TaPt (P4/nmm) was studied in HSE12s, where its volume equals 16.6 Å³/atom.
Within LDA, BaSrRh2Co2As4 (C222) is found to have a volume of 18.8 Å³/atom.
VMo$_{3}$ (P4/mmm) was studied in HSE06, where its volume equals 14.8 Å³/atom.
Within PET-MAD-S 1.6 (machine-learned potential), V$_{3}$Cu$_{2}$ (I4/mmm) (at 9 gigapascals) is found to have a volume of 11.9 Å³/atom.
Within HSE06, BaLuO$_{6}$I (P312) (+2% (0001) biaxial strain) is found to have a volume of 16.9 Å³/atom.
In the lab, BaPbO3 (C2/m) shows a volume of 15.47 Å³/atom (diffraction). BaPbO3 (R-3) was studied in r²SCAN+rVV10, where its volume equals 17.2 Å³/atom.
Within AM05, Cu$_{5}$Ni (P4/mmm) is found to have a volume of 11.1 Å³/atom.
Within HISS, FeSi-type ruthenium monosilicide (-1.5% [001] uniaxial strain) is found to have a volume of 12.6 Å³/atom.
Within r2SCAN, KNaBa2Br6 (R3) (+0.75% biaxial strain in the (0001) plane) is found to have a volume of 39.7 Å³/atom.
As measured, WP (Pnma) has a volume of 14.39 Å³/atom (diffraction). Within PET-MAD-S 1.6 (machine-learned potential), MnP-type tungsten monophosphide (Pnma) is found to have a volume of 14.5 Å³/atom.
Within HSEsol+SOC, diindium sulfide (P$\bar{3}$m1) is found to have a volume of 24.3 Å³/atom.
Within r2SCAN, BaSr$_{3}$Si$_{8}$ (R32) is found to have a volume of 23.9 Å³/atom.
Within HSE06, W$_{3}$VSi$_{2}$C$_{6}$ (P3m1) is found to have a volume of 11.6 Å³/atom.
Cd$_{5}$ZnSeS$_{3}$Te$_{2}$ (Cm) (-1% (010) biaxial strain) was studied in PBEsol, where its volume equals 26.9 Å³/atom.
Sc$_{2}$InAl$_{3}$N$_{6}$ (P$\bar{3}$m1) (+1.6% (0001) biaxial strain) was studied in r2SCAN, where its volume equals 10.3 Å³/atom.
Cu$_{2}$NiSnO$_{4}$ (P2/m) was studied in PBEsol, where its volume equals 12.0 Å³/atom.